First-principles data

Task: estimate the AM05 result for w-indium mononitride (-1% [0001] uniaxial strain).
Answer: volume 15.4 Å³/atom
Experiment gives unstrained InN (P63mc) a volume of 15.39 Å³/atom (diffraction).

Task: estimate the LDA result for Mn₆AgZnN₂ [#123] (+3% [110] uniaxial strain).
Answer: calculated band gap 0.00 eV

Q: What does r²SCAN give for GdYBi₂ [#166] (same cell size and shape as GdYSb₂) (remark: doubtful)?
A: The DOS near EF (about ±0.2 eV) is 0.120 states/eV per atom and the spin polarization near the Fermi level is 14.68 %.

Task: estimate the PBEsol result for PtIrSi [F-43m].
Answer: volume 14.9 Å³/atom